Cu₂Ca₃O₄Cl₂ [I4/mmm] was studied in LAK, where its calculated energy band gap equals 0.00 eV. In the lab, it shows a band gap of 1.4 eV (single crystal, 77 K, scanning tunnelling spectroscopy).
CaHfN2O8 [P-3] (on the lattice of SrHfN2O8) was studied in r2SCAN (remark: doubtful), where its conduction-band effective mass equals 3.27 m_0.
Within LAK, Ti₂ZrBa₃O₉ [Amm2] is found to have a conduction-band effective mass of 0.75 m_0.
Bi₂CdK₂Rb₂ [R-3m] was studied in r2SCAN, where its calculated energy band gap equals 0.67 eV.
Within HSE06, AuRb₄I₂Cl [P-1] is found to have an E_form of -1.40 eV atom⁻¹.
Within PBEsol, ordered Mg₀.₂₅Cd₀.₇₅Se₀.₅Te₀.₅ [Cmm2] is found to have a calculated minimum vertical band gap of 0.829 eV.
Within PET-OMat-S (machine-learned potential), ordered MgSn₀.₅Si₀.₅N₂ [I-42m] (+1% [001] uniaxial strain) is found to have an average volume per atom of 12.5 Å3/atom.
Within SevenNet-l3i5 (machine-learned potential), Hf3PtS4Te4 [P2/m] (remark: doubtful: it includes the strain energy of another functional's geometry) is found to have an E_form of -0.87 eV atom⁻¹.
C₅H₁₂Cl₂N₂Pd [P2₁2₁2₁] (at 1.5 gigapascals) was studied in B3LYP, where its calculated minimum vertical band gap equals 4.111 eV.
Within MACE-MPA-0 (machine-learned potential), AgGaSe2 [Fdd2] is found to have an average volume per atom of 25.8 Å3/atom. In the lab, AgGaSe2 (I-42d) shows a volume of 24.26 Å³/atom (diffraction).
Within LDA, BaSrInSbO6 [F-43m] (remark: doubtful: it includes the strain energy of another functional's geometry) is found to have an E_form of -2.54 eV atom⁻¹.
Within r2SCAN, Bi₂Ba₅OS [P4/mmm] is found to have an E_form of -1.81 eV atom⁻¹.
Bi₂Mg₇ [P-31m] was studied in LDA (remark: doubtful), where its DOS within ~0.2 eV of EF equals 0.424 states/eV per atom.
Within GAM, FeCrH [Pmma] (+0.75% (100) biaxial strain) is found to have a DOS within ~0.2 eV of EF of 0.846 states/eV per atom, a strain energy of 1.034 meV/atom and a mean in-plane stress σ∥ (positive = tensile) of 4.145 GPa.
ordered CdSn₀.₅Si₀.₅P₂ [I-4] was studied in PBEsol, where its average volume per atom equals 22.9 Å3/atom.
Al₂Pd [Fm-3m] was studied in r2SCAN, where its lattice constant a equals 5.902 Å, its density equals 5.181 g/cm³, its avg. NN distance rNN equals 2.556 Å, its min. Al–1NN distance equals 2.556 Å and its largest Al–ligand distance in the first coordination shell equals 2.556 Å.